DFT results

| formula | symmetry | method | remark | result | experiment |
|---|---|---|---|---|---|
| gamma-InSe | R3m | B3LYP | it relaxed far from the starting structure | length of lattice vector a 4.139 Å; lattice parameter c 39.268 Å | a = 4.002, c = 24.961 Å (gamma polytype, rhombohedral, X-ray diffraction) |
| colquiriite LiCAF | - | RPBE | - | K0 58 GPa | - |
| dioptase (CuSiO₃·H₂O) | - | DFT-LDA | - | length of lattice vector a 14.379 Å; lattice parameter c 7.627 Å | a = 14.61, c = 7.8 Å (dioptase (phenacite type)) |
| alpha-bismuth oxide | P2₁/c | BEEF-vdW | - | length of lattice vector a 5.981 Å; lattice parameter b 8.400 Å; lattice parameter c 7.628 Å; β 112.79 deg | a = 5.849, b = 8.166, c = 7.51 Å (monoclinic alpha, P21/c setting, on the paper's own axes) |